Calculated properties

cubic perovskite SrSnO₃ was studied in DFT (PBE) (remark: without LO-TO splitting), where its maximum zone-center phonon frequency (no LO-TO splitting) equals 626 cm⁻¹.
Within PET-MAD-S 1.6 (machine-learned potential), HfNbC₂ (P4/mmm) (remark: without LO-TO splitting) is found to have a maximum zone-center phonon frequency (no LO-TO splitting) of 615 cm⁻¹.
Within DFT (PBEsol), Ga₂AlPAs₂ (P3m1) (remark: without LO-TO splitting) is found to have a maximum zone-center phonon frequency (no LO-TO splitting) of 424 cm⁻¹.
Within DFT (r2SCAN), TaNbCN (P3m1) (remark: without LO-TO splitting) is found to have a maximum zone-center phonon frequency (no LO-TO splitting) of 676 cm⁻¹.
CdZn2O3 (P63mc) was studied in DFT (r2SCAN) (remark: without LO-TO splitting), where its maximum zone-center phonon frequency (no LO-TO splitting) equals 582 cm⁻¹.
Within MACE-MPA-0 (machine-learned potential), NbWCo₄ (F4̄3m) (remark: without LO-TO splitting) is found to have a maximum zone-center phonon frequency (no LO-TO splitting) of 325 cm⁻¹.
Hf₂NbTiSi₄ (Pm) was studied in SevenNet-0 (machine-learned potential) (remark: without LO-TO splitting), where its maximum zone-center phonon frequency (no LO-TO splitting) equals 382 cm⁻¹.
Within MACE-MPA-0 (machine-learned potential), Mg₃InGaO₆ (R3m) (remark: without LO-TO splitting) is found to have a maximum zone-center phonon frequency (no LO-TO splitting) of 607 cm⁻¹.
Within MACE-MPA-0 (machine-learned potential), CaCdBe₆S₈ (P4̄2m) (remark: without LO-TO splitting) is found to have a maximum zone-center phonon frequency (no LO-TO splitting) of 557 cm⁻¹.
Ti₂CoCu (P4/mmm) was studied in DFT (PBEsol) (remark: without LO-TO splitting), where its maximum zone-center phonon frequency (no LO-TO splitting) equals 237 cm⁻¹.
Within PET-MAD-S 1.6 (machine-learned potential), Ga2Al3N2As3 (R3m) (remark: without LO-TO splitting) is found to have a maximum zone-center phonon frequency (no LO-TO splitting) of 715 cm⁻¹.
NbW (Cmmm) (-0.75% uniaxial strain along [010]) was studied in optB88-vdW (remark: without LO-TO splitting), where its maximum zone-center phonon frequency (no LO-TO splitting) equals 226 cm⁻¹.
Within PET-OMAD-S (machine-learned potential), InGaS₂ (P4/mmm) (remark: without LO-TO splitting) is found to have a maximum zone-center phonon frequency (no LO-TO splitting) of 239 cm⁻¹.
Within DFT (PBEsol), InAl₂As₂Sb (Imm2) (on the lattice of GaAl2As2Sb) (remark: without LO-TO splitting) is found to have a maximum zone-center phonon frequency (no LO-TO splitting) of 375 cm⁻¹.
Within DFT (PBE), CdGeNSb (P3m1) (remark: without LO-TO splitting) is found to have a maximum zone-center phonon frequency (no LO-TO splitting) of 615 cm⁻¹.
Within PBE+D4, In₂PAs (P3m1) (remark: without LO-TO splitting) is found to have a maximum zone-center phonon frequency (no LO-TO splitting) of 303 cm⁻¹.
Experimentally, HgTe (zinc blende, F-43m) has a highest zone-centre phonon of 116 cm⁻¹ (film, 1.5 K, resonant Raman scattering). HgTe (P6₃mc) was studied in DFT (r2SCAN) (remark: without LO-TO splitting), where its maximum zone-center phonon frequency (no LO-TO splitting) equals 134 cm⁻¹.
Within PET-OMat-S (machine-learned potential), Mn₃S₂Se (I4̄m2) (remark: not the ground state; without LO-TO splitting) is found to have a maximum zone-center phonon frequency (no LO-TO splitting) of 278 cm⁻¹.
Within AM05, rock-salt HfC (Fm3̄m) (+1.5% uniaxial strain along [001], other dimensions held) (remark: doubtful: the differences between the cells may be largely numerical noise or rounding; without LO-TO splitting) is found to have a maximum zone-center phonon frequency (no LO-TO splitting) of 462 cm⁻¹.
Within rVV10, PbAs2Se2Te2 (R-3m) (on the lattice of PbAs2S2Te2) (remark: without LO-TO splitting) is found to have a maximum zone-center phonon frequency (no LO-TO splitting) of 205 cm⁻¹.
BaBe3O4 (P-62c) was studied in DFT (PBE) (remark: without LO-TO splitting), where its maximum zone-center phonon frequency (no LO-TO splitting) equals 915 cm⁻¹.
AlPO4 (I-4) (-2.25% biaxial strain in the (001) plane) was studied in DFT (PBEsol) (remark: without LO-TO splitting), where its maximum zone-center phonon frequency (no LO-TO splitting) equals 1083 cm⁻¹.
GeS₂ (Ibam) was studied in rVV10 (remark: without LO-TO splitting), where its maximum zone-center phonon frequency (no LO-TO splitting) equals 420 cm⁻¹.
Within DFT (PBE), B₂NP (P4̄m2) (remark: without LO-TO splitting) is found to have a maximum zone-center phonon frequency (no LO-TO splitting) of 896 cm⁻¹.